First-principles data

[PET-OMAD-S (machine-learned potential)] B2 iron monosilicide, under an applied pressure of 9 GPa (remark: without LO-TO splitting): maximum zone-center phonon frequency (no LO-TO splitting) = 354 cm-1; vs expt.: FeSi (cubic B20, P213) at ambient pressure: highest zone-centre phonon 436 cm⁻¹ (Raman scattering)
[r2SCAN meta-GGA] Zn-Ag compound Zn3Ag (P-6m2), at the lattice parameters of Au3Ag (remark: doubtful): electronic DOS in a window of about ±0.2 eV centered on the Fermi energy = 0.323 states/eV per atom, average Fermi velocity = 9.827 10⁵ m/s
[HSE06 hybrid DFT] Ag-Al compound AgAl7 (P4/mmm): theoretical bandgap energy = 0.0 eV
[DFT (PBEsol)] BaAg2SiS4 (I-42m): relative permittivity εr (electronic contribution, averaged over directions) = 6.728, mean long-wavelength refractive index = 2.594
[r2SCAN meta-GGA] Ti-Zn compound TiZn (Pmma), at the lattice parameters of TiAl: average nearest-neighbor distance ⟨dNN⟩ = 2.776 Å, ⟨d⟩ from the Zn site to its 12 NNs = 2.829 Å
[r2SCAN meta-GGA] Y-Pt-Pd compound YPt2Pd (P4/mmm): electronic DOS in a window of about ±0.2 eV centered on the Fermi energy = 0.667 states/eV per atom, average Fermi velocity = 4.092 10⁵ m/s, intraband plasma frequency ωp (isotropic average) = 4.983 eV, intraband plasma energy for polarisation parallel to the basal plane = 5.198 eV, Drude ħω_p (c-axis component) = 4.522 eV, ρ × λ (directional average) = 11.76 10⁻¹⁶ Ω m²
[r2SCAN meta-GGA] strontium tin telluride Sr4SnTe5 (I4/mmm), +0.75% uniaxial strain parallel to [001]: average transverse strain = -0.080 %
[r2SCAN meta-GGA] Zr-Ti-Nb-Mo compound ZrTiNb4Mo6 (C2/m): ρ_calc = 8.960 g/cm3, average nearest-neighbor distance ⟨dNN⟩ = 2.775 Å, unit-cell parameter a = 9.099 Å, unit-cell parameter b = 6.442 Å, c = 7.238 Å, ∠(a, c) of the conventional cell = 108.4 °
[PET-MAD-S 1.6 (machine-learned potential)] Cd2PbSSeTe (I4mm): formation enthalpy = -0.6 eV per atom
[r2SCAN+rVV10] Sc-Ti-Re compound ScTiRe4 (F-43m): formation enthalpy = -0.3 eV per atom
[HSE06 hybrid DFT] B3AlSb3As (Amm2), under an applied pressure of 1.5 GPa: theoretical direct band gap = 1.104 eV
[HISS] strontium thioaluminate (I422), at the lattice parameters of BaAl2S4: theoretical bandgap energy = 5.2 eV
[HISS] BaSrTe2O6 (R-3): CBM effective mass = 1.56 m_e
[HSE06 hybrid DFT] sodium calcium lanthanum bromide NaCaLaBr6 (P3) (remark: without LO-TO splitting): maximum zone-center phonon frequency (no LO-TO splitting) = 146 cm-1
[DFT-LDA] antiperovskite Ba3SnO: cell volume per atom = 31 Å^3/atom; vs expt.: volume 32.34 Å³/atom (diffraction)
[HSE06 hybrid DFT] K2NiF4-type dibarium stannate, +2% uniaxial strain parallel to [110]: theoretical bandgap energy = 4.3 eV
[HSE06 hybrid DFT] InMnO3 (P63/mmc), at 3 GPa: magnetic moment = 0.8 μ_B/atom
[BEEF-vdW] Zn-Ag compound ZnAg (R-3m): electronic DOS in a window of about ±0.2 eV centered on the Fermi energy = 0.287 states/eV per atom, average Fermi velocity = 12.24 10⁵ m/s
[TM] Ti-Ni-Pd compound TiNiPd2 (P4/mmm), under an applied pressure of 3 GPa: electronic DOS in a window of about ±0.2 eV centered on the Fermi energy = 0.476 states/eV per atom, average Fermi velocity = 2.168 10⁵ m/s
[r2SCAN meta-GGA] SnGe4O9 (C2): formation enthalpy = -1.7 eV per atom
[r2SCAN meta-GGA] beryllium zinc oxide BeZn3O4 (I-42m), under an applied pressure of 5 GPa (remark: without LO-TO splitting): maximum zone-center phonon frequency (no LO-TO splitting) = 710 cm-1
[DFT (PBEsol)] Li-Ag-Cu compound LiAgCu (P3m1), at the lattice parameters of PdAgCu: electronic DOS in a window of about ±0.2 eV centered on the Fermi energy = 0.288 states/eV per atom, average Fermi velocity = 10.20 10⁵ m/s, intraband plasma frequency ωp (isotropic average) = 7.542 eV, intraband plasma energy for polarisation parallel to the basal plane = 8.360 eV, Drude ħω_p (c-axis component) = 5.558 eV, ρ × λ (directional average) = 9.097 10⁻¹⁶ Ω m²
[HSE06 hybrid DFT] ScBiO3 (Cc), +3% biaxial strain in the (100) plane: theoretical bandgap energy = 3.9 eV
[HSE06 hybrid DFT] gadolinium orthovanadate (P4/nbm), -2% uniaxial strain parallel to [110]: softest optical mode frequency at q = 0 (negative if unstable) = 104.4 cm-1
[r2SCAN meta-GGA] CaB2HfO6 (R-3c), -2.4% biaxial strain in the (0001) plane: strain energy per atom = 10.89 meV atom⁻¹, mean in-plane stress σ∥ (positive = tensile) = -6.492 GPa
[r2SCAN meta-GGA] NaInSeTe (I212121): softest optical mode frequency at q = 0 (negative if unstable) = 42.18 cm-1, relative permittivity εr (electronic contribution, averaged over directions) = 5.315, mean long-wavelength refractive index = 2.305
[TASK] B2NP (Pmc21), (001) plane strained biaxially by +2.4%: theoretical direct band gap = 1.289 eV
[SCAN] Ta2ZnAl (I4/mmm) (remark: doubtful): average Fermi velocity = 5.475 10⁵ m/s
[r2SCAN meta-GGA] MgCd2ZnSO3 (Pm), -0.8% uniaxial strain parallel to [010] (remark: without LO-TO splitting): maximum zone-center phonon frequency (no LO-TO splitting) = 536 cm-1
[DFT (PBEsol)] rubidium potassium silver arsenide RbKAgAs (P21/m) (remark: without LO-TO splitting): maximum zone-center phonon frequency (no LO-TO splitting) = 226 cm-1
[PBEsol+DMFT] zirconium manganese oxide ZrMn2O6 (P-31m), under an applied pressure of 7.5 GPa (remark: not the ground state): highest long-lived on-site d-electron moment in the paramagnetic (PM) phase = 2.890 μ_B, max. instantaneous d moment = 3.095 μ_B
[PET-OMat-S (machine-learned potential)] Na2VI3F (Immm): cell volume per atom = 30 Å^3/atom